- D022 titanium trialuminide: PBE density of electronic states g(E) within roughly 0.2 eV on either side of the Fermi level 0.441 states/eV per atom, average Fermi velocity 4.587 10⁵ m/s
- orthorhombic CrVZnO₄ (Imma): PBEsol density 5.409 g/cc, mean nearest-neighbor separation 1.957 angstrom, unit-cell parameter a 5.786 angstrom, lattice constant b 5.954 angstrom, c-axis length 8.282 angstrom, average of the 4 shortest interatomic distances from the Zn site 1.945 angstrom
- monoclinic Mg₂BrCl₃ (C2/m): MACE-MPA-0+D3(BJ) (machine-learned potential) mean atomic volume 23 Å³ per atom
- tetragonal ZnBa₃P₂S (P4/mmm), at 1 GPa: PBE+D3(BJ) lowest q = 0 optical phonon frequency ν_opt (minus sign if imaginary) 18.94 cm⁻¹
- B3 aluminum arsenide, uniaxial strain ∥ [001]: +3%: GW (G0W0 from PBE) calculated band gap Eg 1.9 eV [expt.: unstrained AlAs (zincblende, F-43m): band gap 2.15 eV (298 K)]
- cubic PtMnAs (F4̄3m): PBE magnetic moment per atom 1.3 μ_B/atom
- Mg2Cd2Se3Te (P3m1), +1.2% biaxial strain in the (0001) plane: SevenNet-0+D3(BJ) (machine-learned potential) (remark: without LO-TO splitting) maximum zone-center phonon frequency (no LO-TO splitting) 292 cm⁻¹
- orthorhombic Al₂Mo (Cmmm): PET-OMAD-S (machine-learned potential) mean atomic volume 15 Å³ per atom
- rhombohedral B₂CS (R3m), -1.2% (112̄0) biaxial strain: PET-MAD-S 1.6 (machine-learned potential) strain energy 3.472 meV atom⁻¹, average in-plane stress (tensile positive) -5.293 GPa
- PtNiGeSi (Pmc21), -0.5% biaxial strain in the (001) plane: vdW-DF-C09 density of electronic states g(E) within roughly 0.2 eV on either side of the Fermi level 0.248 states/eV per atom
- tetragonal NiSi₃P₄ (I4̄2m), at 4 GPa: MACE-MPA-0 (machine-learned potential) mean atomic volume 17 Å³ per atom [expt.: NiSi3P4 (I-42m) at ambient pressure: volume 17.22 Å³/atom (diffraction)]
- trigonal Al₃Ga₂BN₆ (P3m1): PBE effective mass of electrons 0.31 m_0
- cubic Si₅Ge₃ (P4̄3m), at 0.5 GPa: PBEsol (remark: without LO-TO splitting) maximum zone-center phonon frequency (no LO-TO splitting) 469 cm⁻¹
- rhombohedral CrTa₂C₂ (R3̄m): PW91 magnetic moment per atom 0.3 μ_B/atom
- hexagonal boron nitride, uniaxial strain ∥ [11̄00]: -2%: vdW-DF-C09 calculated band gap Eg 3.1 eV [expt.: unstrained BN (hexagonal (α-BN), P63/mmc): band gap 6.0 eV (approximate)]
- cubic AuPdAl₂ (Fm3̄m): LDA (remark: doubtful) Poisson's ratio from the Hill-averaged bulk and shear moduli 0.396
- tetragonal CoAgCaAs₂ (I4̄m2), -2.25% (110) biaxial strain: PET-OMat-S (machine-learned potential) (remark: not the ground state) strain energy 4.860 meV atom⁻¹, average in-plane stress (tensile positive) -1.745 GPa
- calcite-type aluminum orthoborate (R3̄c), -1.5% (0001) biaxial strain: HSE06@PBE calculated minimum direct band gap 8.149 eV
- orthorhombic Zr₂SrPbO₆ (Amm2): PBEsol calculated minimum direct band gap 3.680 eV
- orthorhombic TiZr₃O₈ (Amm2), at 8 GPa: mBJ (remark: doubtful) effective mass of electrons 3.28 m_0
- monoclinic TiWTa₄C₆ (C2/m), (100) biaxial strain, ε∥ = +2.4%, ε⊥ = 0: r²SCAN density of electronic states g(E) within roughly 0.4 eV on either side of the Fermi level 0.329 states/eV per atom, strain energy 28.77 meV atom⁻¹, average in-plane stress (tensile positive) 16.97 GPa
- triclinic SnGeSi₆ (P1), ordered, space group P1, 67% unlike pairs: PBE formation energy from the elements 0.1 eV atom⁻¹
- hexagonal TiSiO₄ (titanium orthosilicate) (P6₃), in the unit cell of GeSiO₄: r2SCANh calculated minimum direct band gap 5.742 eV
- trigonal NbTa₄HfC₆ (P3m1): WC formation energy from the elements -0.7 eV atom⁻¹
- rhombohedral InAlAsBi (R3m): PBE (remark: doubtful) C44 19.82 GPa, Poisson's ratio from the Hill-averaged bulk and shear moduli 0.279, longitudinal wave velocity of the polycrystalline aggregate 3.584 km/s, polycrystalline shear wave velocity 1.984 km/s, Debye temperature derived from elastic moduli 208.8 K
- tetragonal VTiO₄ (I4̄m2), I4̄m2 before relaxation: CHGNet 0.3.0 (machine-learned potential) mean atomic volume 12 Å³ per atom
- PrFe2Ge2 (I4/mmm), +2.25% shear strain between [100] and [001]: PBEsol shear stress component 1.635 GPa
- GeO2 (Fm-3m): PBE (remark: doubtful) density of electronic states g(E) within roughly 0.2 eV on either side of the Fermi level 0.042 states/eV per atom
- cubic YB₆ (yttrium hexaboride) (Pm3̄m): rSCAN density of electronic states g(E) within roughly 0.2 eV on either side of the Fermi level 0.116 states/eV per atom
- orthorhombic Ni₂Co₃Si₁₀ (Immm), (001) biaxial strain, ε∥ = +2%, ε⊥ = 0: MACE-MPA-0 (machine-learned potential) strain energy 12.92 meV atom⁻¹, average in-plane stress (tensile positive) 7.326 GPa
- trigonal AlGaN₂ (P3m1): PW91 (remark: doubtful: it includes the strain energy of another functional's geometry) structural energy difference relative to the Pm form 3.38 meV atom⁻¹
- hexagonal Ca₂H₃PO₆ (P6̄2m): r²SCAN (remark: doubtful: two programs disagree under PBEsol) lowest q = 0 optical phonon frequency ν_opt (minus sign if imaginary) 89.10 cm⁻¹, ne − no -0.009